Simulation summary

YHBrI (P-3m1) / HSE06+D3 / volume 24.8 Å³/atom
tetragonal GaFe₆Si (P4/mmm) / MACE-MPA-0 (machine-learned potential) / volume 11.8 Å³/atom
La4Zn2O (I4/mmm) / PBEsol / volume 25.8 Å³/atom
trigonal TiCuNaF₆ (P312) / PET-MAD-S 1.6 (machine-learned potential) / volume 12.1 Å³/atom
triclinic Hg₂Cd₃STe₄ (P1) / SevenNet-l3i5+D3(BJ) (machine-learned potential) / volume 32.7 Å³/atom
orthorhombic Cd₆Mn (Cmcm) / PET-OMat-S (machine-learned potential) / volume 21.1 Å³/atom
tetragonal Sn₂Au₃RuEr₂ (P4̄m2) / PET-OMat-S (machine-learned potential) / volume 20.8 Å³/atom
orthorhombic Al₂Ni₅CoNb₄ (Amm2) / r2SCAN+rVV10 / volume 13.1 Å³/atom
rhombohedral IrLaAs₂ (R3̄m) / PBEsol / volume 20.0 Å³/atom
YIr4Ga6 (I-42m) / PET-OMAD-S (machine-learned potential) / volume 17.7 Å³/atom
orthorhombic Cu₃Rh₂CoZr₃Si₆ (F222) / PBEsol / volume 14.2 Å³/atom
MnFeB3 (Cmcm) / MACE-MPA-0 (machine-learned potential) / volume 7.4 Å³/atom
cubic Ir₄WMo₃Zr₄Hf₄ (P4̄3m) / PBEsol / volume 17.3 Å³/atom
monoclinic Pt₃PdCr (Cm) / PBEsol / volume 14.3 Å³/atom
triclinic C₃NH₅Br (P1̄) / rVV10 / volume 10.7 Å³/atom; vs expt.: volume = 10.66 Å³/atom (100 K, diffraction)
CaIrGaAl (C2/m) / r2SCAN / volume 19.7 Å³/atom